Computed values

Mo4S3Se4Te (space group P3m1) was studied in GFN1-xTB (tight binding) (remark: doubtful: it relaxed to a cell whose proportions differ from the given one's by over 8%), where its volume equals 19.1 Å³/atom.
Experiment gives BaPbO3 (C2/m) a volume of 15.47 Å³/atom (diffraction). Within MACE-MPA-0 (machine-learned potential), cubic perovskite BaPbO3 is found to have a volume of 16.5 Å³/atom.
HfTiN (space group P-421m) (2 + 2 superlattice) was studied in PBE, where its volume equals 14.1 Å³/atom.
Zn2SSe (space group P-4m2) was studied in PBE, where its volume equals 21.8 Å³/atom.
Within SevenNet-0+D3(BJ) (machine-learned potential), ordered Al0.5Ga0.5As (space group #156) (1 + 1 superlattice) is found to have a volume of 22.9 Å³/atom.
WRu2Co (space group #187) was studied in LDA, where its volume equals 13.1 Å³/atom.
Within PET-OMAD-S (machine-learned potential), TiWSeS (space group #156) is found to have a volume of 15.0 Å³/atom.
Within PBE, hexagonal antiperovskite Ba3NBi is found to have a volume of 35.5 Å³/atom.
Within SevenNet-0 (machine-learned potential), ordered Sc0.5Al0.5N (space group #12) is found to have a volume of 10.2 Å³/atom.
Within PBEsol, SrPtAl (space group #187) is found to have a volume of 24.2 Å³/atom.
CsCl-type LiMg was studied in r2SCAN, where its volume equals 20.2 Å³/atom.
Within PET-OMAD-S (machine-learned potential), ordered WHf0.5Ti0.5O4 (space group #51) (2 + 2 superlattice) is found to have a volume of 11.3 Å³/atom.
Within PBEsol, AgAuCu2Sn2 (space group #107) (1 + 1 superlattice) is found to have a volume of 17.8 Å³/atom.
Within PBEsol, Ru2RhNiAl4 (space group Pmm2) is found to have a volume of 12.8 Å³/atom.
ordered Sn0.75Si0.125Ge0.125 (space group #115) (2 + 2 superlattice) was studied in PBEsol, where its volume equals 31.2 Å³/atom.
CdMg3Se2S2 (space group Pm) (2 + 2 superlattice) was studied in TPSS, where its volume equals 25.5 Å³/atom.